DFT results

PET-OMat-S (machine-learned potential) run on wurtzite InSb in P6₃mc, +3% biaxial strain parallel to (112̄0) finished: min. optical phonon freq. at Γ (imag. as negative) = 32.56 cm-1
PET-MAD-S 1.6 (machine-learned potential) run on Sc2GaN3 in I4/mmm finished: min. optical phonon freq. at Γ (imag. as negative) = 46.91 cm-1
LDA run on O₅TiW in Pmn2₁, -1% biaxial strain parallel to (001) finished: calculated smallest direct gap = 1.526 eV
revPBE run on AuLi₂Sb in F4̄3m, +2.4% uniaxial strain parallel to [111] finished: density of states within about 0.2 eV of the Fermi energy = 0.077 states/eV per atom
optB88-vdW run on MoWN2 in P-6m2 finished: density of states within about 0.2 eV of the Fermi energy = 0.532 states/eV per atom
PBEsol run on B2 NiMn in Pm-3m, at 5 GPa finished: calculated energy gap = 0.0 eV [experimental value: NiMn (L1_0, P4/mmm) at ambient pressure: band gap = 0 eV (a metal, no gap)]
r2SCAN run on CaGeH₂O₄ in I4̄2d, pressurized to 6 GPa finished: conduction-band effective mass = 0.44 m_0
PBEsol run on Al₃GaN₄ in Pm, +3.6% strain along [100], no Poisson relaxation finished: mean nearest-neighbour (NN) spacing = 1.919 Å, d_min(N–first shell) = 1.911 Å, d_max from N to its first coordination shell = 1.980 Å
PBE run on BInP₂ in R3m, under biaxial strain of +2.4% in the (0001) plane, other dimensions fixed (remark: doubtful: the gap is so narrow that the bands may be crossed or inverted) finished: calculated energy gap = 0.1 eV
PBE run on GePdW in P6̄2m (remark: without LO-TO splitting) finished: highest Γ-point phonon frequency = 290 cm-1
PBEsol run on FeN₂W in P6̄m2, shear strain of +0.75% between the [112̄0] and [0001] directions finished: mean nearest-neighbour (NN) spacing = 2.105 Å, d_min(N–first shell) = 2.104 Å, d_max from N to its first coordination shell = 2.129 Å
PBEsol run on beta-Si3N4 in P63/m, -2.4% biaxial strain in the (10-10) plane, other dimensions held finished: static k value = 8 [experimental value: unstrained Si3N4 (P63/m): static permittivity = 7.9 (ceramic, hot-pressed, at 10 GHz)]
PW91 run on Al₂Si₂Y in P3̄m1, -1.2% uniaxial strain parallel to [11̄00] finished: density of states within about 0.2 eV of the Fermi energy = 0.337 states/eV per atom
r2SCAN run on AgBiCu₃In in P6̄m2 finished: volume per atom = 18 Å³/atom
r²SCAN+D3(BJ)-ATM run on Al₂K₂O₇Sb₂ in P3̄m1, shear strain of +2.4% between the [11̄00] and [0001] directions finished: energy relative to the unstrained structure = 0.408 meV per atom, shearing stress (τ) = 0.325 GPa
SevenNet-l3i5 (machine-learned potential) run on cubic HfO2 in Fm-3m finished: VRH shear modulus G = 111.1 GPa, Young's modulus E in the Hill approximation = 290.6 GPa, second-order elastic constant C11 = 542.7 GPa, second-order elastic constant C12 = 106.8 GPa, second-order elastic constant C44 = 68.21 GPa, ν_H = 0.308 [experimental value: HfO2 (P21/c): shear modulus = 109.2 GPa (powder, sonic resonance at room temperature); HfO2 (monoclinic, P21/c): Young's modulus = 240 GPa (298 K); HfO2 (phase not stated): Poisson's ratio = 0.2]